First-principles data

## ordered AgBiS1.5Se0.5 (C2, monoclinic)
HSE results
calculated E_g^dir: 1.281 eV

## La2Fe2Al2C (C2/m), -0.8% biaxial strain in the (001) plane
LDA results
DOS near E_F (about ±0.2 eV): 0.706 states/eV per atom
strain energy: 1.166 meV per atom
average of the two in-plane principal stresses (tension taken as positive): -1.351 GPa

## ordered Mg0.2Cd0.8Te0.4S0.6 (Cm, monoclinic)
PET-OMat-S (machine-learned potential) results
v_t (polycrystal): 1.842 km s⁻¹
Debye temperature derived from elastic moduli: 199.7 K

## Gd2Si2O7 (C2/m, monoclinic), at 10 GPa
GGA-PBEsol results
a-axis length: 6.904 Å
b lattice parameter: 8.603 Å
cell parameter along the c axis: 4.644 Å
ρ_calc: 5.898 g/cm3
average nearest-neighbor distance: 1.726 Å
shortest O nearest-neighbour distance: 1.605 Å
observed: Gd2Si2O7 (orthorhombic, type E, Pna21) at ambient pressure: density = 5.47 g/cm³

## RbVSe2 (I-4m2, tetragonal)
HSE results
lowest optical phonon frequency at Γ (imaginary shown as negative): 65.38 cm-1

## Ge3Sn3C2 (Pmm2)
HISS results
calculated energy gap: 0.00 eV

## Sr5Sb2OTe (P4/mmm, tetragonal)
GGA-PBEsol results
elastic stiffness constant C13: 19.82 GPa
elastic stiffness constant C33: 78.05 GPa
elastic stiffness constant C44: 18.45 GPa
polycrystalline Poisson's ratio ν (Hill average): 0.244
isotropic aggregate V_P: 3.944 km s⁻¹
v_t (polycrystal): 2.296 km s⁻¹

## C2H6Zn (P21/c, monoclinic)
HSE06+D3 results
remark: doubtful: two programs disagree under rVV10
a-axis length: 3.979 Å
cell parameter along the c axis: 7.582 Å
observed: a = 7.457 Å (single crystal, 150 K, single-crystal X-ray diffraction, on the paper's own axes)

## Ca6AgAuSn4 (I4/mmm, tetragonal)
GGA-PBEsol results
lowest optical phonon frequency at Γ (imaginary shown as negative): 36.95 cm-1

## ordered InSe0.25S0.75 (Cm, monoclinic), +1% biaxial strain in the (100) plane
r2SCAN+D3(BJ) results
remark: without LO-TO splitting
top zone-centre optical mode: 304 cm-1

## ordered Sn0.25Ge0.125Si0.625 (P3m1, trigonal), -0.8% biaxial strain in the (0001) plane
HISS+SOC results
remark: doubtful
calculated E_g^dir: 0.516 eV

## TlHF2 (R-3m, rhombohedral), +1% uniaxial strain along [0001]
GGA-PBEsol results
lowest optical phonon frequency at Γ (imaginary shown as negative): 75.16 cm-1
average high-frequency dielectric constant: 2.468
n_∞ (orientational average): 1.571
birefringence (n_e − n_o): -0.032

## K3La3S3Te2Se (Cm, monoclinic)
MACE-MPA-0 (machine-learned potential) results
V/N: 33.5 Å3/atom

## Sr2PdCuN (P4/mmm, tetragonal)
HSE12 results
remark: doubtful
calculated E_g^dir: 0.983 eV

## BaAl2PbO6 (R-3, rhombohedral)
MACE-MPA-0 (machine-learned potential) results
shear modulus (VRH average): 38.71 GPa
Hill Young's modulus E_H: 102.7 GPa
elastic stiffness constant C11: 219.6 GPa
elastic stiffness constant C12: 87.54 GPa
elastic stiffness constant C13: 39.36 GPa
elastic stiffness constant C33: 146.6 GPa

## PbSi4O9 (C2)
GGA-PBEsol results
bulk modulus B: 142 GPa

## thoreaulite (SnTa2O6)
GGA-PBEsol results
lowest optical phonon frequency at Γ (imaginary shown as negative): 60.99 cm-1

## Ag4Cu4BiSb3 (P-43m)
MACE-MPA-0 (machine-learned potential) results
shear modulus (VRH average): 17.96 GPa
Hill Young's modulus E_H: 49.51 GPa
maximum zone-centre phonon frequency ω_max of the modelled cell: 160.9 cm-1
formation energy referenced to the F-43m phases of AgCuSb and AgCuBi: 0.818 meV per atom
polycrystalline Poisson's ratio ν (Hill average): 0.379
isotropic aggregate V_P: 3.293 km s⁻¹

## ordered MgSe0.5Te0.5 (P3m1, trigonal), -0.5% biaxial strain in the (0001) plane
CHGNet 0.3.0 (machine-learned potential) results
strain energy: 0.149 meV per atom
average of the two in-plane principal stresses (tension taken as positive): -0.161 GPa

## CrB-type SrSi (Cmcm)
GGA-PBEsol results
DOS near E_F (about ±0.2 eV): 0.397 states/eV per atom

## NaIn3P2Te2 (P-4m2), on the lattice of AgIn3P2Te2
PET-MAD-S 1.6 (machine-learned potential) results
lowest optical phonon frequency at Γ (imaginary shown as negative): 17.45 cm-1

## InGaAs2O8 (C2)
r2SCAN+D3(BJ)-ATM results
V/N: 14.7 Å3/atom

## Zr3RhZn3Ge2 (P-62m, hexagonal)
r²SCAN results
V/N: 17.0 Å3/atom

## CdInGaSe2Te2 (C2), +2.4% uniaxial strain along [001], other dimensions held
HSE results
calculated E_g^dir: 1.720 eV

## W2RuPt (P4/mmm, tetragonal)
LDA results
DOS near E_F (about ±0.2 eV): 0.504 states/eV per atom
avg. Fermi velocity v_F: 6.263 10⁵ m/s
shear modulus (VRH average): 190.2 GPa
Hill Young's modulus E_H: 483.4 GPa
elastic stiffness constant C11: 500.8 GPa
elastic stiffness constant C12: 313.2 GPa

## Sr3Al2Se6 (I4/mmm)
WC results
remark: doubtful: it includes the strain energy of another functional's geometry
ΔE_f: -1.42 eV atom⁻¹

## Cr2FeAl (Pmmm, orthorhombic)
GGA-PBEsol results
remark: doubtful
DOS near E_F (about ±0.4 eV): 0.937 states/eV per atom
degree of spin polarisation around E_F: -38.67 %
maximum site-projected spin moment: 1.299 μ_B

## Ru2HfGe2 (I4/mmm, tetragonal), on the lattice of Co2HfGe2
HSE12s results
calculated energy gap: 0.00 eV

## P2O2S (P-3m1)
LAK results
ΔE_f: -0.52 eV atom⁻¹

## Au2N2C2SO (Pm)
rVV10 results
calculated energy gap: 1.55 eV

## ZnS (P63mc, hexagonal)
CAM-B3LYP results
calculated E_g^dir: 5.999 eV
observed: ZnS (β, F-43m): band gap = 3.6 eV (0 K)

## SrKTlO2 (C2/m, monoclinic)
MACE-MPA-0+D3(BJ) (machine-learned potential) results
shear modulus (VRH average): 20.25 GPa
Hill Young's modulus E_H: 51.24 GPa
maximum zone-centre phonon frequency ω_max of the modelled cell: 406.8 cm-1
formation energy referenced to the R-3m phases of SrTl2O2 and SrK2O2: -142.7 meV per atom
polycrystalline Poisson's ratio ν (Hill average): 0.265
isotropic aggregate V_P: 3.317 km s⁻¹